First-principles data

Within PBE, Ge1 Pt2 Si1 (space group Pmc21) is found to have an average volume per atom of 16 Å3/atom.
Al1 Mg3 Si8 (space group R-3m) was studied in PBEsol, where its average volume per atom equals 19 Å3/atom.
As4 Ge1 Mg2 Si1 (space group I-4) was studied in r2SCAN+rVV10, where its average volume per atom equals 24 Å3/atom.
When NaNbO3 (R3c) is measured, the volume is 11.93 Å³/atom (84 K, diffraction). Within RPBE, N-phase NaNbO3 is found to have an average volume per atom of 13 Å3/atom.
Ge3 Se2 Sn2 Te3 (space group Cm) was studied in SevenNet-0 (machine-learned potential), where its average volume per atom equals 29 Å3/atom.
Ag2 Cd1 Li1 (space group Fm-3m) was studied in PBEsol, where its average volume per atom equals 17 Å3/atom.
Within PBE+D3, Cd5 Mg1 O6 (space group Cm) is found to have an average volume per atom of 16 Å3/atom.
Within PET-OMAD-S (machine-learned potential), In5 P3 Sb2 (space group Imm2) is found to have an average volume per atom of 29 Å3/atom.
Experiment gives HgSe (F-43m) a volume of 28.15 Å³/atom (diffraction). zinc-blende HgSe was studied in PBEsol, where its average volume per atom equals 29 Å3/atom.
Within PET-MAD-S 1.6+D3(BJ) (machine-learned potential), β-InSe (space group P63/mmc) is found to have an average volume per atom of 29 Å3/atom.
In the lab, S2 Ta1 (Fmm2) shows a volume of 35.06 Å³/atom (diffraction). S2 Ta1 (space group R-3m) was studied in rev-vdW-DF2, where its average volume per atom equals 19 Å3/atom.
In experiments on Mg1 O6 Ta2 (P42/mnm), the volume is 11.38 Å³/atom (diffraction). Within PBEsol, Mg1 O6 Ta2 (space group Pmn21) is found to have an average volume per atom of 12 Å3/atom.
As measured, InP (F-43m) has a volume of 25.41 Å³/atom (diffraction). WZ InP was studied in r2SCAN, where its average volume per atom equals 26 Å3/atom.
Within PBEsol, wurtzite SiGe (space group P63mc) is found to have an average volume per atom of 21 Å3/atom.
Cd1 Hg1 Mg1 Te4 Zn1 (space group Aem2) was studied in PBEsol, where its average volume per atom equals 33 Å3/atom.
Al4 B1 Ga1 N6 (space group Cm) was studied in MACE-MPA-0 (machine-learned potential), where its average volume per atom equals 10 Å3/atom.
Hf1 O8 Ti1 Zr2 (space group I-4) was studied in PBEsol, where its average volume per atom equals 11 Å3/atom.
When SrCO3 (Pnma) is measured, the volume is 12.76 Å³/atom (diffraction). aragonite-type SrCO3 was studied in PBE, where its average volume per atom equals 13 Å3/atom.
Al1 In1 N2 (space group P3m1) was studied in r2SCAN, where its average volume per atom equals 13 Å3/atom.
Si4Ge3C (space group P-43m) was studied in r2SCAN, where its average volume per atom equals 18 Å3/atom.
Within PET-MAD-S 1.6 (machine-learned potential), Al1 Ga2 Sb3 (space group P3m1) is found to have an average volume per atom of 29 Å3/atom.
Ag1 Cu1 Sn1 (space group I4/mmm) was studied in PET-MAD-S 1.6 (machine-learned potential), where its average volume per atom equals 18 Å3/atom.
Within r2SCAN, Mg3 O4 Zn1 (space group Pm-3m) is found to have an average volume per atom of 9 Å3/atom.
Experimentally, Ge2 Zr1 (Cmcm) has a volume of 17.78 Å³/atom (diffraction). Ge2 Zr1 (space group Cmcm) was studied in PBEsol, where its average volume per atom equals 18 Å3/atom.